Calculated properties

According to DFT (PBEsol), Mn3B7O13Br (F-43c) (spins 120° order) has a largest single-site spin moment (m_max) of 4.061 Bohr magnetons and an energy relative to the ferromagnetically initialized state of -2.232 meV per Mn atom.
According to BLYP, monoclinic VIn2F6 (C2/m, #12) (magnetic moments reversed on every other (110) plane) has a largest single-site spin moment (m_max) of 0.994 Bohr magnetons.
According to HSEsol, rhombohedral FeLaO3 (R-3c, #167) (90° spin-spiral state) has a largest single-site spin moment (m_max) of 3.914 Bohr magnetons. As measured, FeLaO3 (orthorhombic perovskite, Pnma) has an ordered moment of 4.6 μB (for Fe).
At the LDA (VWN) level, rhombohedral NdHI2 (R3m, #160) (remark: not the ground state) shows a largest single-site spin moment (m_max) of 3.117 Bohr magnetons.
According to HSE06 hybrid DFT, monoclinic MnTi4Se8 (C2/m, #12) (remark: doubtful) has a largest single-site spin moment (m_max) of 4.177 Bohr magnetons.
At the HSE06 hybrid DFT level, hexagonal Mo3Ni2O8 (P63mc, #186) (+2% strain applied along the [0001] axis) (remark: doubtful: a label or description may not fit the structure that was computed) shows a largest single-site spin moment (m_max) of 1.730 Bohr magnetons. Measurements on unstrained Mo3Ni2O8 (hexagonal, polar honeycomb M2Mo3O8 type, P63mc) find an ordered moment of 1.1 μB (single crystal, for Ni, 2 K, single-crystal neutron diffraction).
According to SCAN+rVV10, orthorhombic Mn2MgSSe2 (Imm2, #44) (in the MgZn2SSe2 lattice) has a largest single-site spin moment (m_max) of 4.433 Bohr magnetons.
At the HSE06 hybrid DFT level, rhombohedral Mn3CdSe2Te2 (R3m, #160) (external pressure of 2 GPa) (remark: not the ground state) shows a largest single-site spin moment (m_max) of 4.630 Bohr magnetons.
According to HSE06 hybrid DFT, orthorhombic MnCdSSe (Pmm2, #25) has a largest single-site spin moment (m_max) of 4.502 Bohr magnetons.
At the rev-vdW-DF2 level, monoclinic VBaI4 (P2/m, #10) (moments aligned ↑↑↓) shows a largest single-site spin moment (m_max) of 2.618 Bohr magnetons and an energy relative to the ferromagnetically initialized solution of -0.910 meV per V atom.
According to r2SCAN meta-GGA, IrIn2BiO8 (Cmmm) (-0.8% biaxial strain in the (001) plane) has a largest single-site spin moment (m_max) of 1.144 Bohr magnetons, an elastic strain energy of 1.609 meV atom⁻¹ and a mean in-plane stress (negative in compression) of -2.229 GPa.
At the HSE06 hybrid DFT level, hexagonal Gd2O3 (P-3m1, #164) (-1.6% (11-20) biaxial strain) shows a largest single-site spin moment (m_max) of 6.843 Bohr magnetons.
At the DFT-LDA level, trigonal MnNa2F6 (P-31m, #162) (magnetic moments reversed on every other (10-10) plane) shows a largest single-site spin moment (m_max) of 2.817 Bohr magnetons.
According to r2SCAN meta-GGA, monoclinic CrCsSb2S7 (C2, #5) has a largest single-site spin moment (m_max) of 2.872 Bohr magnetons.
At the HISS level, trigonal CrNaS2 (P-3m1, #164) shows a largest single-site spin moment (m_max) of 2.981 Bohr magnetons. Experimentally, CrNaS2 (O3-type layered, rhombohedral, R-3m) has an ordered moment of 3 μB (for Cr, quoted experimental value).
At the r2SCAN meta-GGA level, CrB2 (Cmmm) (spins up-up-down-down) shows a largest single-site spin moment (m_max) of 1.984 Bohr magnetons. When CrB2 (hexagonal C32 (AlB2-type), P6/mmm) is measured, the ordered moment is 0.5 μB (single crystal, for Cr, neutron scattering).
At the DFT (PBEsol) level, cubic CuCoRhW (F-43m, #216) (in the NbRhCoCu lattice) shows a largest single-site spin moment (m_max) of 0.666 Bohr magnetons.
According to r²SCAN+SOC, double perovskite NbCrSr2O6 (moments aligned ferromagnetically) has a largest single-site spin moment (m_max) of 2.742 Bohr magnetons and a largest orbital moment magnitude on any atom of 0.026 Bohr magnetons.
According to r2SCAN meta-GGA, monoclinic VCsAs2O7 (C2, #5) has a largest single-site spin moment (m_max) of 1.854 Bohr magnetons.
According to r²SCAN+rVV10, monoclinic FeCrNa6Si2C2O14 (Pm, #6) (applied [010]–[100] shear of +1.5%) (remark: not the ground state) has a largest single-site spin moment (m_max) of 4.015 Bohr magnetons.
At the r2SCAN meta-GGA level, triclinic C7H7Cl2CuN7 (P-1, #2) (external pressure of 3 GPa) shows a largest single-site spin moment (m_max) of 0.581 Bohr magnetons.
At the r2SCAN meta-GGA level, PrSCl (P4/nmm) (+2.4% shear strain between [110] and [001]) shows a largest single-site spin moment (m_max) of 1.870 Bohr magnetons and a τ of 0.736 GPa.
At the HSE06 hybrid DFT level, hexagonal U3O8 (P-62m, #189) shows a largest single-site spin moment (m_max) of 0.590 Bohr magnetons.
According to DFT-LDA, orthorhombic Ir2RbCs3Cl2Br10 (Pmm2, #25) (external pressure of 8 GPa) (remark: doubtful: the smearing may have much effect on the result) has a largest single-site spin moment (m_max) of 0.001 Bohr magnetons.